DFT results

MACE-MPA-0 (machine-learned potential) run on stannite Cu₂HgSiTe₄ (I4̄2m) finished: mean atomic volume = 29 Å3/atom
MEAM (force field) run on MnFe₃ (C2/m) (remark: doubtful) finished: mean atomic volume = 12 Å3/atom
SevenNet-l3i5 (machine-learned potential) run on gadolinium orthotantalate (P2/c), +3% biaxial strain in the (100) plane finished: mean atomic volume = 13 Å3/atom [experiment: unstrained GdTaO4 (P2/c): volume 12.61 Å³/atom (diffraction)]
PW91 run on CsMn₂P₂ (I4/mmm), +1.6% biaxial strain in the (001) plane finished: mean atomic volume = 22 Å3/atom [experiment: unstrained CsMn2P2 (I4/mmm): volume 23.87 Å³/atom (diffraction)]